Compound, Space group, Case, Theory, Remark, Result, experiment
NaAgC2, P4/mmm, -, hybrid DFT (HSE06), -, volume per atom 19.1 A^3/atom, -
PdNiSn4, R-3m, at the lattice parameters of CoNiSn4, DFT (LDA), -, N(E) within ~0.2 eV of E_F 0.367 states/eV per atom, -
V4NbC4, I4/m, -, revTPSS, doubtful: it includes the strain energy of another functional's geometry, E_f -0.59 eV atom⁻¹, -
BaSrSb2O4Cl2, Amm2, -, HSE06+BSE, -, electron–hole binding energy of the lowest direct excitonic state 0.693 eV; refractive index at λ = 589 nm from the Bethe–Salpeter equation 2.146, -
Hg4SeTe3, P-4m2, at the lattice parameters of Cd4SeTe3, DFT (r2SCAN), -, mean distance to the closest neighbouring atom 2.779 Å; average nearest-neighbor distance at the 4-coordinate Hg site 2.795 Å, -
ZrVP, P-62m, -, AM05, -, N(E) within ~0.2 eV of E_F 0.886 states/eV per atom; near-E_F spin polarization -18.48 %; largest local magnetic moment (spin contribution) 0.758 Bohr magnetons, -
CsCdTlCl6, P312, -, evGW@r²SCAN, -, calculated energy gap 5.79 eV, -
NaSnAs, R3m, -, hybrid DFT (HSE06), -, calculated energy gap 0.81 eV, "NaSnAs (P63mc): band gap 0.65 eV (powder, diffuse reflectance)"
Hf2Ti2CN3, Pmmm, -, DFT-PBEsol, -, Θ_D (elastic) 654.3 K, -
RaPbTeO6, P312, -, DFT-PBEsol, -, elastic stiffness coefficient c33 89.07 GPa; elastic stiffness coefficient c44 30.60 GPa; Voigt-Reuss-Hill Poisson ratio ν_VRH 0.323; longitudinal wave speed c_L in a polycrystal 4.151 km/s; shear sound speed (polycrystalline) 2.123 km/s; Θ_D (elastic) 274.5 K, -
BaCuSn, P-6m2, -, DFT (r2SCAN), -, E_f -0.44 eV atom⁻¹, -
RbGaH, R-3m, -, WC, -, E_f -0.26 eV atom⁻¹, -
Ti2RuZn, P4/mmm, -, DFT-PBEsol, -, bulk modulus B_0 169 GPa, -
Sc2Si, Cmcm, -, r²SCAN+SOC, -, E_f -0.65 eV atom⁻¹, -
MnFeAl2, P4/mmm, +2% biaxial strain parallel to (100), DFT-PBEsol, -, N(E) within ~0.2 eV of E_F 0.849 states/eV per atom; average electron speed at the Fermi level 2.491 10⁵ m/s; near-E_F spin polarization -58.24 %; largest local magnetic moment (spin contribution) 2.237 Bohr magnetons; ΔE vs. the undeformed cell 8.578 meV atom⁻¹; mean biaxial stress (tension positive) 5.349 GPa, -
beta-SrCN2, R-3m, [11-20]–[0001] shear strain: +1.8%, hybrid DFT (HSE06), -, calculated E_g^dir 5.367 eV; ΔE vs. the undeformed cell -0.010 meV atom⁻¹; tangential stress 0.143 GPa, -
HfZr2VN4, P2/m, -, hybrid DFT (HSE06), -, volume per atom 11.3 A^3/atom, -
WC-type RuB, -, "ε_biax = +2% in the (10-10) plane, all other strains zero", WC, -, N(E) within ~0.2 eV of E_F 0.290 states/eV per atom; average electron speed at the Fermi level 6.322 10⁵ m/s, -
AcKSe2, R-3m, "ε_biax = -3% in the (0001) plane, all other strains zero", DFT-PBEsol, -, ΔE vs. the undeformed cell 17.29 meV atom⁻¹; mean biaxial stress (tension positive) -2.925 GPa, -
SrCuO6I, P312, "uniaxially strained by +1.5% along [1-100], zero transverse strain", AM05, -, largest local magnetic moment (spin contribution) 0.000 Bohr magnetons, -
Al4AsSe3, I4/mmm, at the lattice parameters of Al4AsS3, DFT (r2SCAN), -, N(E) within ~0.2 eV of E_F 0.280 states/eV per atom, -
Cd4SnSiO8, F-43m, -, DFT (r2SCAN), -, calculated energy gap 1.21 eV, -
Ba2LaAsO6, Fm-3m, -, DFT (r2SCAN), doubtful, directionally averaged hole effective mass (harmonic mean) 1.740 mₑ, -
In2ZrF6, P-3m1, -3.6% biaxial strain parallel to (0001), r²SCANh, -, calculated energy gap 3.84 eV, -